Simulation summary

rhombohedral InAlO3 (R3c), substitutional Ga on the Al site (Ga_{Al}), 1 of 8 replaced
functional: PBE+D3(BJ)
remark: doubtful: it includes the strain energy of another functional's geometry
substitution energy: 2.88 eV

monoclinic ordered Ga0.6Al0.4Sb (Cm), neutral vacancy on the Sb sublattice (V_{Sb}) (site 4 of 5), 30-atom supercell, referenced to the pure elements
functional: LAK
remark: doubtful: it includes the strain energy of another functional's geometry
E_form: 3.54 eV

monoclinic SiGe2N4 (P2_1/m), neutral Si-on-Ge antisite (Si_{Ge}) (site 2 of 2), 28-atom supercell, referenced to the pure elements
functional: PET-OMat-S (machine-learned potential)
E_form: -2.40 eV

hexagonal cesium nickel trichloride (CsNiCl3) (P6_3/mmc)
functional: vdW-DF2
magnetization M: 0.40 Bohr magnetons per atom

rhombohedral ordered Hf0.25Ti0.75N (R-3m), neutral vacancy on the Hf sublattice (V_{Hf}), 32-atom supercell, referenced to the pure elements
functional: PET-OMAD-S (machine-learned potential)
E_form: 2.73 eV

rhombohedral bismuth iodide (R-3)
functional: vdW-DF
calculated bandgap: 2.43 eV
observed: band gap = 1.7 eV

α-germanium monoselenide (Pnma), freestanding sheet, 3 layers thick
functional: rev-vdW-DF2
E_vac − E_CBM: 3.82 eV
observed: GeSe (Pnma): electron affinity = 4.27 eV (ionisation energy less the band gap)

ScCu2N2I (P-6m2), neutral Cu vacancy, 24-atom cell, from the pure elements
functional: PET-MAD-S 1.6 (machine-learned potential)
E_form: 0.95 eV